Calculated properties

Calculations on CuI [P4/nmm] with r²SCAN+D3(BJ) yield a volume of 26.0 Å³ per atom. Measurements on CuI (F-43m) find a volume of 29.08 Å³/atom (diffraction).